Calculated properties

KTmBr₄ (space group C2/c, #15)
functional: HSE06 hybrid DFT
remark: 4f levels left out
calculated Eg^dir: 5.42 eV

ordered Cd₀.₇₅Zn₀.₂₅Se (space group P4̄3m, #215)
functional: r2SCAN meta-GGA
calculated Eg^dir: 1.17 eV

CaZrN2 (space group R-3m)
functional: HSE06 hybrid DFT
calculated Eg^dir: 2.13 eV

In₃SbS₂ (space group Cmc2₁, #36)
functional: HSE06 hybrid DFT
calculated Eg^dir: 0.80 eV
calculated SOC-corrected band gap: 0.75 eV

Y3Fe2Ga3O12 (space group Ia-3d)
functional: HSE06 hybrid DFT
calculated Eg^dir: 4.06 eV
calculated SOC-corrected band gap: 4.06 eV

MgBe₂As₂ (space group P3̄m1, #164)
functional: HSE06 hybrid DFT
calculated Eg^dir: 3.15 eV
calculated SOC-corrected band gap: 0.84 eV

zincblende GaSb
functional: HSEsol
calculated Eg^dir: 0.89 eV
calculated SOC-corrected band gap: 0.65 eV
D_calc: 5.67 g cm⁻³
E_hull (compound itself excluded from the hull): -228 meV atom⁻¹
measured: band gap 0.75 eV (zincblende, 300 K), band gap 0.75 eV (zincblende, 300 K, direct), density 5610 kg/m³ (zincblende, 298 K)

CsTl3Se2 (space group C2/m)
functional: HSE06 hybrid DFT
calculated Eg^dir: 1.70 eV
calculated SOC-corrected band gap: 1.09 eV

α-BaTi(PO₄)₂
functional: HSE06 hybrid DFT
calculated Eg^dir: 4.50 eV

clinopyroxene MgGeO₃ (space group C2/c, #15)
functional: HSE06 hybrid DFT
calculated Eg^dir: 4.75 eV
measured: MgGeO3 (Pbca): optical gap 5.68 eV (polycrystal, 295 K, diffuse reflectance)

RbBiCdTe3 (space group Cmcm)
functional: HSE06 hybrid DFT
calculated Eg^dir: 1.48 eV

Ca2PtO4 (space group Cmmm)
functional: HSE06 hybrid DFT
calculated Eg^dir: 3.48 eV
D_calc: 5.60 g cm⁻³
E_hull (compound itself excluded from the hull): -17 meV atom⁻¹

Cu2BeGeTe4 (space group I-4)
functional: HSE06 hybrid DFT
calculated Eg^dir: 1.03 eV

Ba₂SrTeO₆ (space group Fm3̄m, #225)
functional: HSE06 hybrid DFT
calculated Eg^dir: 5.31 eV
calculated SOC-corrected band gap: 5.31 eV

Mg₂TeI₂ (space group R3̄m, #166)
functional: HSE06+D3
calculated Eg^dir: 3.22 eV
calculated SOC-corrected band gap: 2.04 eV
D_calc: 4.90 g cm⁻³
E_hull (compound itself excluded from the hull): 12 meV atom⁻¹

CaSnSe₂ (space group R3̄m, #166)
functional: HSE06 hybrid DFT
calculated Eg^dir: 1.46 eV
calculated SOC-corrected band gap: 1.40 eV

NaCuHf₂Se₅ (space group Cmcm, #63)
functional: HSE06 hybrid DFT
calculated Eg^dir: 1.25 eV
calculated SOC-corrected band gap: 1.11 eV

InAsTe3 (space group P21/m)
functional: r²SCANh
calculated Eg^dir: 0.56 eV
D_calc: 6.12 g cm⁻³
E_hull (compound itself excluded from the hull): 51 meV atom⁻¹

Ca₃Bi₂Te₆ (space group R3̄m, #166)
functional: HSE06 hybrid DFT
calculated Eg^dir: 1.35 eV

Mg3P2 (space group P-3m1)
functional: HSE06 hybrid DFT
calculated Eg^dir: 2.60 eV
D_calc: 2.31 g cm⁻³
E_hull (compound itself excluded from the hull): 32 meV atom⁻¹
measured: Mg3P2 (Ia-3): band gap 1.6 eV (approximate value), density 2.05 g/cm³

hexagonal InGaO₃ (space group P6₃/mmc, #194)
functional: HSE06 hybrid DFT
calculated Eg^dir: 3.51 eV
calculated SOC-corrected band gap: 3.28 eV
measured: InGaO3 (β-Ga2O3 type, C2/m): band gap 3.3 eV (approximate)

ilmenite-type ZnGeO3 (space group R-3)
functional: HSE06 hybrid DFT
calculated Eg^dir: 4.68 eV
calculated SOC-corrected band gap: 4.49 eV

Sr2Cu(BO3)2 (space group P21/c)
functional: HSE06 hybrid DFT
calculated Eg^dir: 4.32 eV

SmBN2 (space group R-3c)
functional: HSE06 hybrid DFT
remark: 4f levels left out
calculated Eg^dir: 3.35 eV

Cu2ZnSiTeS3 (space group Cm)
functional: HSE06+D3
calculated Eg^dir: 2.06 eV
calculated SOC-corrected band gap: 1.98 eV
D_calc: 4.78 g cm⁻³
E_hull (compound itself excluded from the hull): 38 meV atom⁻¹

PdSbO4 (space group P21/c)
functional: HSE06 hybrid DFT
calculated Eg^dir: 1.39 eV

AgIn₃As₂Te₂ (space group P4̄m2, #115)
functional: HSE06 hybrid DFT
calculated Eg^dir: 0.38 eV
D_calc: 5.71 g cm⁻³
E_hull (compound itself excluded from the hull): 12 meV atom⁻¹

RbB3O5 (space group P212121)
functional: HSE06 hybrid DFT
calculated Eg^dir: 7.23 eV

Zn₂OSe (space group I4̄2d, #122)
functional: HSE06 hybrid DFT
calculated Eg^dir: 1.84 eV
calculated SOC-corrected band gap: 1.81 eV

ZnHfF₆ (space group Fm3̄m, #225)
functional: HSE06 hybrid DFT
calculated Eg^dir: 9.24 eV

2H-AlN
functional: HSE06 hybrid DFT
calculated Eg^dir: 5.60 eV
measured: band gap 6.28 eV

Sr₂Ti₆O₁₁N₂ (space group C2/m, #12)
functional: HSE06 hybrid DFT
calculated Eg^dir: 3.24 eV
calculated SOC-corrected band gap: 3.24 eV